a (0 0 1)-oriented monoclinic Nb5In2 surface (C2/m) (14.7 Å film) was studied in HISS, where its work function φ equals 3.80 eV.
Within MACE-MPA-0 (machine-learned potential), the (11-20) surface of BaThSb2 (R-3m) (9.2 Å film) is found to have a surface energy of 0.73 J m⁻².
The Ga_Pt defect (site 2 of 3) in tetragonal Sr2Pt4NiGe3 (P-4m2) (6.25% Ga) was studied in r2SCAN, where its a-axis length equals 4.334 Å, its cell length c equals 10.21 Å, its doped-site bond distance d_avg, averaged over the 4 nearest neighbours equals 2.570 Å and its ΔV_atom/V_atom equals 0.160 %.
Within PBEsol, trigonal CoPdSb2 (P-3m1) is found to have a D(E) averaged from about 0.4 eV below to about 0.4 eV above E_F of 0.609 states/eV per atom.
Within PBEsol, Bi substituting for P in Ag3PSe4 (Pmn21) (1 in 4) is found to have a calculated largest gap near E_F of 0.559 eV and a calculated energy gap between occupied and unoccupied states of 0.000 eV.
The Vac_Mg^{0} defect (site 1 of 2) in rhombohedral Mg5ZnO6 (R32) (48-atom cell) was studied in LDA (remark: doubtful: the moment doesn't fit the electron count, so bands are partly filled on this k-mesh), where its net spin magnetization integrated over the cell equals 1.5 μ_B and its maximum atom-resolved spin moment equals 0.202 μ_B.
Y substituting for Hf (next to 3 S and 3 Se) in Hf4S4SeTe3 (P3m1) (1 in 12) was studied in MS1 (remark: doubtful: it includes the strain energy of another functional's geometry), where its substitutional energy equals -0.54 eV.
Within LDA, a (1 1 0)-oriented tetragonal Ca2PdIn surface (P4/mmm) (5.0 Å film) is found to have a D(E) averaged from about 0.2 eV below to about 0.2 eV above E_F of 0.522 states/eV per atom.
Within r2SCAN, tetragonal MgLa4Cu (P4/mmm) is found to have a mean atomic volume of 31.0 Å3/atom.
Within LDA, a (11-20)-oriented hexagonal Sc4GaC2Bi surface (P-6m2) (5.0 Å film) is found to have a work function φ of 3.79 eV.
hexagonal NbMo3S4Se4 (P-6m2) was studied in rVV10, where its D(E) averaged from about 0.4 eV below to about 0.4 eV above E_F equals 0.241 states/eV per atom.
rhombohedral V3Mo3Sb2 (R32) was studied in HSE06 (remark: doubtful: it includes the strain energy of another functional's geometry), where its enthalpy of formation equals -0.19 eV/atom.
a (0 1 0)-oriented triclinic SrPS4 surface (P-1) (12.7 Å film) was studied in PBEsol, where its E_vac − E_VBM equals 6.41 eV.
Within r2SCAN, a (0 0 1)-oriented monoclinic Zn2SiF8 surface (C2/m) (8.5 Å film) is found to have an E_vac − E_VBM of 8.80 eV.
Ge substituting for Sb in KMgSbCl6 (P312) (16.7% Ge) was studied in HLE16, where its net spin magnetization integrated over the cell equals 1.012 μ_B and its maximum atom-resolved spin moment equals 0.327 μ_B.
The (100) surface of BaSrW2O8 (I-4m2) (3.9 Å film) was studied in r2SCAN, where its E_vac − E_VBM equals 7.38 eV.
Within HSE06, a (1 1 0)-oriented tetragonal Pt4Ni surface (I4/m) (8.6 Å film) (remark: doubtful: it includes the strain energy of another functional's geometry) is found to have a surface energy of 2.02 J m⁻².
Within vdW-DF2, a (0 1 0)-oriented monoclinic Lu2Si2O7 surface (P21/c) (15.9 Å film) is found to have a calculated minimum direct band gap of 3.844 eV. In experiments on bulk Lu2Si2O7 (C2/m), the optical gap is 7.15 eV (10 K, exciton peak in synchrotron VUV luminescence excitation).
Within mBEEF, YRu2AsP (Fmm2) is found to have a D(E) averaged from about 0.4 eV below to about 0.4 eV above E_F of 0.340 states/eV per atom.
Within r2SCAN, the Ca_Ag^{0} defect in monoclinic Ca3Ag2Zn7 (C2/m) (36-atom cell) is found to have an average nearest-neighbor outward relaxation at the defect site of 0.152 Å and a largest atomic shift in the host crystal of 0.178 Å.
a (0001)-oriented hexagonal CrPd3Cu3 surface (P63/m) (4.4 Å film) was studied in PBEsol+DMFT (remark: not the ground state), where its largest lasting magnetic moment of any d shell in the paramagnetic regime equals 4.411 μ_B and its largest instantaneous d-electron local moment equals 4.483 μ_B.
Within vdW-DF3-opt1, La substituting for Ta (6-fold site) in Ta4AlC3 (P63/mmc) (12.5% La) is found to have a D(E) averaged from about 0.4 eV below to about 0.4 eV above E_F of 0.282 states/eV per atom.
The Vac_Ru^{0} defect (next to 2 Al, 3 Ni, 3 Ru and 6 Ti) in trigonal Ti2Ru2NiAl (P3m1) (36-atom cell) was studied in r2SCAN, where its average nearest-neighbor outward relaxation at the defect site equals -0.020 Å and its largest atomic shift in the host crystal equals 0.068 Å.
Within r2SCAN, the Sb_S defect (site 2 of 3) in monoclinic ordered GeS0.375Se0.625 (Pm) (1 in 6) (remark: doubtful: it includes the strain energy of another functional's geometry) is found to have a substitutional energy of 1.41 eV.